First-principles data

L10 FeNi, at 1.5 GPa
functional: PBE
atomic volume: 11.3 Å^3/atom
experimental value: FeNi (P4/mmm) at ambient pressure: volume = 11.49 Å³/atom (diffraction)